First-principles data

We ran PBEsol on GaNbCGe (P3m1, No. 156) (under 1.5 GPa pressure) and found that its density is 6.443 g/cm³ and its mean distance to the nearest neighbour is 2.160 Å.
We ran PBEsol on Pb3SnTi2O9 (Pm, No. 6) and found that its density is 8.406 g/cm³, its mean distance to the nearest neighbour is 2.031 Å, its lattice constant a is 5.716 Å, its lattice constant b is 3.959 Å, its lattice constant c is 8.904 Å and its β of the conventional cell is 106.1 °.
We ran PBE on Cd7Se2Te5 (R3m, No. 160) and found that its density is 5.464 g/cm³, its mean distance to the nearest neighbour is 2.786 Å, its lattice constant a is 4.600 Å, its lattice constant c is 78.75 Å and its mean distance from the Cd site to its 4 nearest neighbours is 2.817 Å.
We ran PBEsol on CsLiS (P6_3/mmc, No. 194) and found that its density is 3.527 g/cm³, its mean distance to the nearest neighbour is 2.826 Å, its lattice constant a is 4.258 Å, its lattice constant c is 10.31 Å and its mean distance from the Cs site to its 12 nearest neighbours is 3.562 Å.
When Cr3MoO12 (Pmm2, No. 25) is calculated with PBEsol, the density is 3.359 g/cm³, the mean distance to the nearest neighbour is 1.684 Å, the lattice constant a is 4.939 Å, the lattice constant b is 9.883 Å, the lattice constant c is 4.497 Å and the mean distance from the Cr site to its 5 nearest neighbours is 1.733 Å.
We ran PBE on ZrCu2Hg (Fm-3m, No. 225) and found that its density is 10.55 g/cm³, its mean distance to the nearest neighbour is 2.777 Å, its lattice constant a is 6.413 Å and its mean distance from the Hg site to its 8 nearest neighbours is 2.777 Å.
When Pd3Fe (I4/mmm) is calculated with PBE, the density is 10.61 g/cm³, the mean distance to the nearest neighbour is 2.744 Å, the lattice constant a is 3.900 Å, the lattice constant c is 7.722 Å and the shortest distance from Pd to another atom is 2.744 Å.
When MnP-type CrP (Pnma, No. 62) is calculated with PBEsol, the density is 5.874 g/cm³, the mean distance to the nearest neighbour is 2.284 Å, the lattice constant a is 5.280 Å, the lattice constant b is 3.017 Å, the lattice constant c is 5.889 Å and the mean distance from the Cr site to its 6 nearest neighbours is 2.334 Å. Experiment gives it a density of 5.49 g/cm³ (X-ray) and a = 5.36, b = 3.11, c = 6.02 Å (on the paper's own axes).
When HfSiO4 (P-4m2) is calculated with PBE, the density is 7.214 g/cm³, the mean distance to the nearest neighbour is 1.878 Å, the lattice constant a is 3.326 Å, the lattice constant c is 5.628 Å and the mean distance from the Si site to its 4 nearest neighbours is 1.814 Å. As measured, HfSiO4 (zircon type (hafnon), I41/amd) has a density of 6.97 g/cm³ (synthetic).
When W7CrN8 (P3m1, No. 156) is calculated with PBEsol, the density is 15.42 g/cm³, the mean distance to the nearest neighbour is 2.118 Å, the lattice constant a is 5.642 Å, the lattice constant c is 5.668 Å and the mean distance from the W site to its 6 nearest neighbours is 2.166 Å.
We ran PBEsol on ZnB4In (Pmmm, No. 47) and found that its density is 6.193 g/cm³, its mean distance to the nearest neighbour is 2.020 Å, its lattice constant a is 3.122 Å, its lattice constant b is 3.557 Å, its lattice constant c is 5.395 Å and its mean distance from the In site to its 12 nearest neighbours is 2.547 Å.
We ran PBE on NaCl-type LaTe and found that its density is 6.494 g/cm³, its mean distance to the nearest neighbour is 3.242 Å, its lattice constant a is 6.484 Å and its mean distance from the La site to its 6 nearest neighbours is 3.242 Å. In the lab, it shows a density of 6.68 g/cm³ (cubic, theoretical density) and a = 6.42 Å (NaCl structure, X-ray powder diffraction).
We ran PBE on Be4CuAl (F-43m, No. 216) (-3% biaxial strain parallel to (110)) and found that its density is 3.825 g/cm³, its mean distance to the nearest neighbour is 2.229 Å, its shortest distance from Cu to its first shell of neighbours is 2.458 Å, its longest distance from Cu to its first shell of neighbours is 2.653 Å and its strain normal to the (110) plane is 1.252 %.
When AlCrO3 (R3c, No. 161) is calculated with PBE, the density is 4.503 g/cm³, the mean distance to the nearest neighbour is 1.901 Å, the lattice constant a is 4.930 Å, the lattice constant c is 13.35 Å and the mean distance from the Al site to its 6 nearest neighbours is 1.945 Å.
We ran PBEsol on Co3O4 (Fd-3m, No. 227) and found that its density is 6.292 g/cm³, its mean distance to the nearest neighbour is 1.899 Å, its lattice constant a is 7.981 Å and its mean distance from the Co site to its first shell of neighbours is 1.901 Å. In the lab, it shows a density of 6.11 g/cm³ (cubic, 298 K) and a = 8.084 Å (spinel).
When Ca2Si2Se3Te3 (Cm, No. 8) is calculated with PBEsol, the density is 4.736 g/cm³, the mean distance to the nearest neighbour is 2.593 Å, the lattice constant a is 17.71 Å, the lattice constant b is 4.059 Å, the lattice constant c is 7.684 Å and the β of the conventional cell is 106.3 °.
We ran r2SCAN on Cs2Sr8Si3S5 (Fmm2) and found that its density is 3.364 g/cm³, its mean distance to the nearest neighbour is 2.867 Å, its lattice constant a is 12.12 Å, its lattice constant b is 16.45 Å, its lattice constant c is 12.00 Å and its mean distance from the Cs site to its 3 nearest neighbours is 3.322 Å.
We ran PBEsol on ScNbS4 (I-4) and found that its density is 2.764 g/cm³, its mean distance to the nearest neighbour is 2.300 Å, its lattice constant a is 5.558 Å, its lattice constant c is 10.35 Å and its mean distance from the Sc site to its 4 nearest neighbours is 2.440 Å.
We ran rVV10 on Ge2C3 (R-3m, No. 166) and found that its density is 5.189 g/cm³, its mean distance to the nearest neighbour is 1.790 Å, its lattice constant a is 2.912 Å, its lattice constant c is 47.41 Å and its mean distance from the Ge site to its first shell of neighbours is 2.084 Å.
We ran PBEsol on AlB5N4As2 (Cm) and found that its density is 3.287 g/cm³, its mean distance to the nearest neighbour is 1.541 Å, its lattice constant a is 14.43 Å, its lattice constant b is 2.804 Å, its lattice constant c is 9.346 Å and its β of the conventional cell is 130.0 °.
When AlGa2N3 (P-3m1, No. 164) is calculated with PBE, the density is 6.197 g/cm³, the mean distance to the nearest neighbour is 2.092 Å, the lattice constant a is 2.974 Å, the lattice constant c is 7.292 Å and the mean distance from the Ga site to its 6 nearest neighbours is 2.123 Å.
We ran r2SCAN+D3(BJ) on Se (P3221) and found that its density is 4.606 g/cm³, its mean distance to the nearest neighbour is 2.352 Å, its lattice constant a is 7.803 Å, its lattice constant c is 4.859 Å and its mean distance from the Se site to its 2 nearest neighbours is 2.352 Å. In experiments on Se (β, P21/c), the density is 4.8 g/cm³.
When AuAgO8Cl2 (R3m, No. 160) is calculated with PBE+D3(BJ), the density is 3.268 g/cm³, the mean distance to the nearest neighbour is 1.603 Å, the lattice constant a is 6.093 Å, the lattice constant c is 23.88 Å and the mean distance from the Cl site to its 4 nearest neighbours is 1.468 Å.
When V2CO (P-6m2, No. 187) is calculated with PBE, the density is 5.907 g/cm³, the mean distance to the nearest neighbour is 2.091 Å, the lattice constant a is 2.770 Å, the lattice constant c is 5.496 Å and the mean distance from the V site to its 6 nearest neighbours is 2.109 Å.
We ran PBEsol on ordered Ga0.5Al0.5Sb (P3m1, No. 156) and found that its density is 4.883 g/cm³, its mean distance to the nearest neighbour is 2.655 Å, its lattice constant a is 4.329 Å, its lattice constant c is 14.26 Å and its mean distance from the Sb site to its 4 nearest neighbours is 2.658 Å.
When Y2Sc2GaN5 (C2/m) is calculated with r2SCAN, the density is 5.414 g/cm³, the mean distance to the nearest neighbour is 2.189 Å, the lattice constant a is 10.91 Å, the lattice constant b is 3.319 Å, the lattice constant c is 8.022 Å and the β of the conventional cell is 120.6 °.
When PdCo3 (P-6m2) is calculated with PBE, the density is 9.674 g/cm³, the mean distance to the nearest neighbour is 2.492 Å, the lattice constant a is 2.604 Å, the lattice constant c is 8.278 Å and the mean distance from the Pd site to its 12 nearest neighbours is 2.634 Å.
We ran PBEsol on Mg3Hg3S4Se2 (Cm, No. 8) and found that its density is 6.364 g/cm³, its mean distance to the nearest neighbour is 2.505 Å, its lattice constant a is 13.24 Å, its lattice constant b is 3.854 Å, its lattice constant c is 10.67 Å and its β of the conventional cell is 112.9 °.
When Pt2Ga3Sn (R3m, No. 160) is calculated with PBE, the density is 10.15 g/cm³, the mean distance to the nearest neighbour is 2.613 Å, the lattice constant a is 4.339 Å, the lattice constant c is 21.61 Å and the mean distance from the Ga site to its 4 nearest neighbours is 2.661 Å.
When Cu2TaNbO6 (R3, No. 146) is calculated with PBE, the density is 7.300 g/cm³, the mean distance to the nearest neighbour is 2.005 Å, the lattice constant a is 5.222 Å, the lattice constant c is 14.36 Å and the mean distance from the Cu site to its 6 nearest neighbours is 2.448 Å.
When zinc-blende AlP (F-43m, No. 216) is calculated with PBEsol, the density is 2.350 g/cm³, the mean distance to the nearest neighbour is 2.369 Å, the lattice constant a is 5.471 Å and the mean distance from the P site to its 4 nearest neighbours is 2.369 Å. Experimentally, it has a density of 2.4 g/cm³ (cubic, 300 K) and a = 5.451 Å (cubic).
When AlSb (R-3m, No. 166) (under 4 GPa pressure) is calculated with r2SCAN, the density is 5.808 g/cm³ and the change in volume is -5.842 %. Measurements on AlSb (F-43m) at ambient pressure find a density of 4.28 g/cm³.